DFT results

Compound & Symmetry & Case & measured & Functional & Remark & Atomic volume [A^3/atom] \\
\hline
Zn2In2Ca & Fmmm & - & - & rMS-RPBEl & - & 22.8 \\
dizirconium silicide (Zr2Si) & I4/mcm & - & volume 19.29 Å³/atom (diffraction) & HSE06 & - & 19.3 \\
In5AlP4Sb2 & P3m1 & -0.75% uniaxial strain along [1-100] & - & GAM & - & 28.8 \\
famatinite Cu3SbS4 & I-42m & +1% uniaxial strain along [100] & unstrained Cu3SbS4 (I-42m): volume 19.49 Å³/atom (diffraction) & SevenNet-l3i5 (machine-learned potential) & - & 19.8 \\
NiCo2Ge2 & R3m & -1.6% uniaxial strain along [11-20] & - & PBEsol & - & 11.6 \\
Ti4IrAg & P4/mmm & at 8 GPa & - & HSE06 & - & 15.5 \\
InVF3 & Pm-3m & - & - & TPSSh & - & 14.6 \\
ZnLiRbSe2 & I-4m2 & - & - & r2SCAN+D3(BJ)-ATM & - & 23.8 \\
TaRu5 & P-62m & - & - & r2SCAN & - & 14.2 \\
ZrMgN2 & R-3m & - & - & r2SCAN & - & 11.4 \\
trigonal barium disilicide & P-3m1 & -1.5% biaxial strain in the (0001) plane & unstrained BaSi2 (P-3m1): volume 25.20 Å³/atom (diffraction) & HSE06 & - & 24.9 \\
PtSnMoS6 & Cm & - & - & r2SCAN+rVV10 & - & 20.6 \\
Al & Cmcm & - & Al (Fm-3m): volume 16.60 Å³/atom (diffraction) & MS1 & - & 17.4 \\
CoCaLiH6 & F-43m & +1% biaxial strain in the (110) plane & - & PBEsol & - & 8.4 \\
MgPd5 & Cmmm & +1.2% biaxial strain in the (001) plane & - & EAM (force field) & - & 15.7 \\
Mn2Hg2S3Te & Pm & - & - & MACE-MPA-0 (machine-learned potential) & - & 25.0 \\
C54 titanium disilicide & - & - & volume 14.14 Å³/atom (diffraction) & MS-PBEl & - & 14.1 \\
Li2H6SO3 & Amm2 & - & - & HSE06+D3 & - & 8.9 \\
barium yttrium oxide (BaY2O4) & Fd-3m & - & - & LDA & - & 16.8 \\
LiS8 & P-1 & at 4.5 GPa & - & rVV10 & - & 19.0 \\
Ag2RbKCs2P2 & Pm & - & - & r2SCAN & - & 32.4 \\
CdZr5 & Cmmm & - & - & r2SCAN & - & 22.6 \\
PtPdCs4H4 & Cmmm & - & - & LDA & - & 23.5 \\
TaZnGaMg & I-4m2 & - & - & r2SCAN & - & 16.3 \\
magnesium cyanamide (MgCN2) & P6_3/mmc & - & - & N12 & - & 10.6 \\
Ag4SiGeSe2S4 & Cm & - & - & PBEsol & - & 22.3 \\
Zn2CuNb & Cmmm & - & - & r2SCAN+SOC & - & 14.2 \\
WPtCd & P4/nmm & -3% biaxial strain in the (001) plane & - & MACE-MPA-0 (machine-learned potential) & - & 16.6 \\
Al4NAs3 & Amm2 & - & - & GFN1-xTB (tight binding) & doubtful: it relaxed to a cell whose proportions differ from the given one's by over 8% & 18.3 \\
zinc aluminum selenide (ZnAl2Se4) & P-42m & - & ZnAl2Se4 (I-4): volume 23.58 Å³/atom (diffraction) & r2SCAN & - & 23.9 \\
platinum(IV) sulfide (PtS2) & R-3m & -2.4% biaxial strain in the (0001) plane & unstrained PtS2 (P-3m1): volume 18.26 Å³/atom (diffraction) & MACE-MPA-0+D3(BJ) (machine-learned potential) & - & 18.7 \\
Y4As3Sb & Cmmm & - & - & PBEsol & - & 24.9 \\